Simulation summary

* (110) B1 aluminum nitride surface, film 7.2 angstroms in thickness: DFT (PBEsol) ionization potential 4.5 eV [lab value: AlN (P63mc): ionisation energy 9.5 eV (air-exposed epitaxial film, unchanged after sputter and anneal, synchrotron ARUPS)]
* (11-20) trigonal Al2NP surface in P3m1, no. 156, film 8.7 angstroms in thickness: PBEsol+D3 ionization potential 5.0 eV
* HfPtS2Te2, two-dimensional (2D) nanosheet: HSEsol (remark: doubtful) ionization potential 4.9 eV
* (100) monoclinic Ge2Si surface in C2/m, no. 12, slab thickness 17.8 Å, H-passivated: DFT-LDA ionization potential 4.3 eV
* ordered InSe0.75S0.25, two-dimensional (2D) nanosheet: r2SCAN meta-GGA (remark: doubtful) ionization potential 6.3 eV
* tungsten telluride, two-dimensional (2D) nanosheet: r2SCAN meta-GGA ionization potential 4.8 eV
* Janus PtSSe in P3m1, sheet, 1 layer: PBE+D3(BJ) (remark: doubtful) ionization potential 6.3 eV
* zinc-blende ZnS in F-43m, (110) surface, 5.7 Å film: RPBE ionization potential 5.9 eV [lab value: ionisation energy 7.5 eV ((110) face, photoemission)]